DFT results

* BaAl2ZrO6 (space group P4/mmm): MACE-MPA-0 (machine-learned potential) volume 11 Å³ per atom
* ZrFe6Ge6 (space group P6/mmm): PET-OMat-S (machine-learned potential) volume 14 Å³ per atom; vs experimental value: volume 13.59 Å³/atom (diffraction)
* ordered PbS0.2Te0.8 (space group I4/mmm), +3% axial strain in the [100] direction: GFN1-xTB (tight binding) volume 29 Å³ per atom
* MoVS4 (space group P-6m2), ε_biax = +0.5% in the (0001) plane: DFT (LDA) volume 16 Å³ per atom
* Pd6Ge2Si (space group P-62m), ε_biax = +2.4% in the (0001) plane: PET-MAD-S 1.6 (machine-learned potential) volume 15 Å³ per atom
* PbRu2SnO6 (space group P4/mmm): DFT-PBEsol volume 12 Å³ per atom
* proustite (silver orthothioarsenite): vdW-DF-cx volume 20 Å³ per atom; vs experimental value: volume 20.98 Å³/atom (diffraction)
* GdCu4Ga8 (space group Fmmm): PBE+U volume 16 Å³ per atom
* Na4AgCl5 (space group Immm): PW91 volume 23 Å³ per atom
* HfPtS2Se2 (space group Pm): PBE+D3(BJ) volume 21 Å³ per atom
* WCu5 (space group P6322), 6 GPa: DFT (r2SCAN) volume 12 Å³ per atom
* Mn2Pd3Si2 (space group Pbam): DFT-PBE volume 15 Å³ per atom
* RuCuGa4 (space group Pmmm), +1.5% biaxial strain in the (001) plane: DFT (LDA) volume 15 Å³ per atom
* ordered CoGe0.25Si0.75 (space group P21), 2.5 GPa: GFN1-xTB (tight binding) volume 11 Å³ per atom
* SrSnTi2O6 (space group P4/mmm), 4 GPa: DFT-PBE volume 12 Å³ per atom
* Ru2Ga3 (space group P63/mmc): DFT-PBEsol volume 15 Å³ per atom
* GeSi3C6 (space group R3m): GFN1-xTB (tight binding) volume 11 Å³ per atom
* TiMoN2 (space group P-6m2): DFT-PBE volume 10 Å³ per atom
* δ-tungsten mononitride: AM05 volume 10 Å³ per atom; vs experimental value: volume 10.23 Å³/atom (diffraction)
* L12 MnNi3 (space group Pm-3m): MS2 volume 11 Å³ per atom; vs experimental value: volume 11.60 Å³/atom (diffraction)
* Sn2GeSi3N8 (space group Pm), -3.6% uniaxial strain along [001]: SevenNet-0 (machine-learned potential) volume 13 Å³ per atom
* HfSnO4 (space group Cmmm): DFT-PBEsol volume 12 Å³ per atom
* cubic SrTiO3 (space group Pm-3m): PET-OMAD-S (machine-learned potential) volume 12 Å³ per atom; vs experimental value: volume 11.85 Å³/atom (diffraction)
* quicksilver (Hg) (space group P6/mmm), +1.6% axial strain in the [0001] direction: PET-MAD-S 1.6 (machine-learned potential) volume 27 Å³ per atom; vs experimental value: unstrained Hg (P21/c): volume 45.13 Å³/atom (diffraction)
* B1 hafnium(IV) carbide: DFT-PBEsol volume 12 Å³ per atom
* LiBa6Sc (space group P-6m2): PET-MAD-S 1.6 (machine-learned potential) volume 50 Å³ per atom
* ordered Ge0.5Sn0.5C (space group P3m1): rev-vdW-DF2 volume 14 Å³ per atom
* ordered Si0.5Ge0.5 (space group P3m1): DFT-PBE volume 22 Å³ per atom
* Sb6S2Se3Te4 (space group Cm): PBE+D3 volume 29 Å³ per atom
* MnCoNi6 (space group Pmm2): MACE-MPA-0 (machine-learned potential) volume 11 Å³ per atom
* TiTaO4 (space group P-4m2): PET-OMat-S (machine-learned potential) volume 10 Å³ per atom
* Zn2GeSiN4 (space group Pc), -2.4% axial strain in the [001] direction: PET-MAD-S 1.6 (machine-learned potential) volume 11 Å³ per atom